Calculations on Zn4CuNi3 in P4/mmm with r2SCAN yield a volume of 12 Å³/atom.
With r2SCAN, we obtain for Cu6SbAsS8 in P-42m a bulk modulus of 79 GPa.
Calculations on the (111) surface of Mg5InAl9Te20 in I-4 with r²SCAN+rVV10 (remark: may be polar) yield a surface energy of 0.6 J/m2.
Calculations on CeIn4Al3B8O24 in R-3 with HSE06 yield a volume of 10 Å³/atom.
Calculations on GaAlSb2 in Pmn21 with r2SCAN yield an electronic permittivity by r2SCAN of 12.22.
With r²SCAN+rVV10, we obtain for AlInCu2Te4 (001) in I-42m a surface energy of 0.4 J/m2.
Calculations on Hg10GdLiSe4S8 (01-1) in P1 with r²SCAN+rVV10 yield a surface energy of 0.4 J/m2.
Calculations on Ni2InSb in P-6m2 with r²SCAN+rVV10 yield a density of 8.70 g/cm³, an energy above competing phases of 41 meV/atom, a cohesive energy of 4.00 eV/atom and a states at Fermi level of 0.49 per eV per atom.
Calculations on AlLa3Te6 in P21212 with r2SCAN yield a volume of 33 Å³/atom.
Calculations on tetragonal BiOBr in P4/nmm with r²SCAN+rVV10 yield an energy of formation of -1.3 eV/atom. In experiments on it, the formation enthalpy is -297 kJ/mol.
Calculations on CuNi2Si in I4/mmm with PBEsol yield a shear modulus of 64 GPa and a Young's modulus of 174 GPa.
Calculations on the (101) facet of anatase (TiO2) with r2SCAN yield an ionization energy of 7.7 eV. Experiment gives it an ionisation energy of 8.07 eV ((101) face, photoelectron spectroscopy).
Calculations on Ca12Si3O20H4 in P-42c with PBEsol yield a calculated least direct gap of 4.08 eV.
Calculations on the (10-10) surface of D019 WCo3 in P63/mmc with r2SCAN yield a surface energy of 2.7 J/m2.
Calculations on AlIr4HfNaSi2 (001) in P4/mmm (sites: 2) with RPA, on RPBE's structures yield an adsorption energy of CO in the RPA of 0.01 eV.
Calculations on BN in P63mc with r²SCAN+rVV10 yield a shear modulus of 406 GPa and a Young's modulus of 907 GPa. Measurements on BN (cubic, F-43m) find a shear modulus of 405 GPa (polycrystal, 298 K, binderless sintered, grain size 2-12 um). Measurements on BN (hexagonal, P63/mmc) find a Young's modulus of 85.22 GPa (ceramic, 297 K, hot-pressed, 97% BN, parallel to molding pressure).
With r2SCAN, we obtain for BeZnO2 in Pmc21 an energy of formation of -2.2 eV/atom.
Calculations on Ca7AgGe7PF48 in R3 with HSE06 yield a calculated band gap with spin-orbit coupling of 4.98 eV.
Calculations on BeCO3 in P3121 with r²SCAN+rVV10 yield a volume of 9 Å³/atom.
With r²SCAN+rVV10, we obtain for Al2Tl2Hf5Sc2C4 in P-3m1 a density of 9.76 g/cm³, an energy above competing phases of 101 meV/atom, a cohesive energy of 6.38 eV/atom and a states at Fermi level of 0.38 per eV per atom.
With r²SCAN+rVV10, we obtain for TiNb2Se6 in P-3m1 (remark: the magnetic order is undecided) a largest atomic moment of 0.53 μB, a magnetisation of 0.10 T, a size of the spin polarisation at Fermi level of 63 % and a lead of parallel spins over the best other order of 1 meV per magnetic atom.
With HSE06, we obtain for GaTi4Se4S4 in F-43m a calculated band gap of 0.9 eV.
Calculations on Sr in Fm-3m with r²SCAN+rVV10 yield an energy of formation of 0.0 eV/atom.
With HSE06, we obtain for SrLa2O4 in P3m1 a calculated least direct gap of 4.97 eV.